formula & space group & system & theory & atomic volume [Å3/atom] & measured \\
\hline
La2TiRuO6 & P4/mmm & - & MACE-MPA-0 (machine-learned potential) & 12.6 & - \\
MoCu$_5$ & R$\bar{3}$c & (0001) biaxial strain, ε = +1.5% & DFT-LDA & 12.0 & - \\
TaWGe$_2$Si$_2$ & C2/m & (010) biaxial strain, ε = +3% & DFT (PBEsol) & 15.1 & - \\
Ca$_2$Cu & Pnma & under uniaxial strain of +3.6% in the [100] direction & PBE+D3(BJ) & 30.3 & - \\
ordered InP$_{0.25}$As$_{0.75}$ & Cm & - & GFN1-xTB (tight binding) & 27.6 & - \\
HfZr3O8 & Pmm2 & +2.4% biaxial strain in the (100) plane & PET-OMat-S (machine-learned potential) & 11.8 & - \\
γ-Si$_3$N$_4$ & - & at a pressure of 4 GPa & PBE+D4 & 8.2 & Si3N4 (P63/m) at ambient pressure: volume 10.39 Å³/atom (150 K, diffraction) \\
ScInGa$_2$O$_6$ & R3 & - & SevenNet-0 (machine-learned potential) & 11.3 & - \\
GaAlO$_3$ & R3m & - & RPBE & 10.1 & - \\
Li2Sn2O5 & Ccc2 & +0.5% uniaxial strain along [010] & MACE-MPA-0 (machine-learned potential) & 15.7 & - \\
YScGaN$_3$ & P3m1 & - & PET-OMAD-S (machine-learned potential) & 11.6 & - \\
Zr$_3$TaFe$_8$ & R3m & - & DFT (PBE) & 14.1 & - \\
ordered W$_{0.5}$Mo$_{0.5}$SSe & P3m1 & (0001) biaxial strain, ε = -1.5% & r²SCAN+D3(BJ) & 18.7 & - \\
PtIrSi$_2$ & Pmn2$_1$ & (001) biaxial strain, ε = -2% & DFT-LDA & 14.0 & - \\
SiGe & Cm & - & Tersoff (force field) & 21.3 & - \\
RuSi & P$\bar{6}$m2 & - & DFT (PBEsol) & 13.1 & - \\